DFT results

Task: estimate the HSE06 result for CsTaN<sub>2</sub> (I-42d).
Answer: calculated band gap 3.2 eV
Experiment gives CsTaN2 (Fd-3m) a band gap of 2.2 eV (powder, diffuse reflectance).

Q: What does r2SCAN+rVV10 give for LiSbSe2 (Cm)?
A: The calculated band gap is 0.2 eV.

Task: estimate the r2SCAN+rVV10 result for K<sub>3</sub>Be<sub>2</sub>F<sub>7</sub> (P2<sub>1</sub>/c).
Answer: formation energy -3.4 eV/atom

Task: estimate the r2SCAN with independent particles and HSE06's gap result for ilmenite CdTiO<sub>3</sub>.
Answer: electronic permittivity by independent particles 4.74, Abbe number 25.2, spread of the onset of absorption between polarisations 0.02 eV, limiting solar efficiency of a film 500 nm thick 0.0 % and absorption coefficient at 589 nm 0.00 per μm

Q: What does r²SCAN give for RbNa<sub>3</sub>Mg<sub>4</sub>F<sub>12</sub> (R32)?
A: The volume is 12 Å³/atom.

Task: estimate the PBEsol result for BiSbO<sub>3</sub> (Pna2<sub>1</sub>).
Answer: calculated least direct gap 2.21 eV

Q: What does r²SCAN give for Sc<sub>2</sub>MgFe (P4/mmm)?
A: The largest atomic moment is 2.20 μB, the magnetisation is 0.14 T, the size of the spin polarisation at Fermi level is 17 % and the lead of parallel spins over the best other order is 11 meV per magnetic atom.

Task: estimate the r²SCAN result for Li<sub>4</sub>ZnTeO<sub>6</sub> (C2).
Answer: formation energy -1.9 eV/atom

Q: What does HSE06 give for Tl<sub>2</sub>WO<sub>4</sub> (P-3m1)?
A: The calculated band gap is 4.4 eV.

Q: What does r²SCAN give for Ti<sub>2</sub>AlC MAX phase?
A: The phonon-limited resistivity at 300 K along the best direction is 8.45 μΩ cm, the ratio of the highest to the lowest resistivity by direction is 3.92, the phonon-limited resistivity at 77 K by Ziman's formula in r2SCAN is 0.66 μΩ cm, the rise of the phonon-limited resistivity with temperature at 300 K in r2SCAN is 0.449 % per K, the Drude lifetime of the electrons at 300 K in r2SCAN is 27.8 fs and the plasma energy in r2SCAN is 3.95 eV.

Q: What does r2SCAN, for the best-conducting or the mean polarisation give for CaGaAl (Pnma)?
A: The energy of the lowest plasmon for the best-conducting or the mean polarisation is 13.20 eV.

Task: estimate the PBE result for ScMo3C4 (P-3m1).
Answer: volume 11 Å³/atom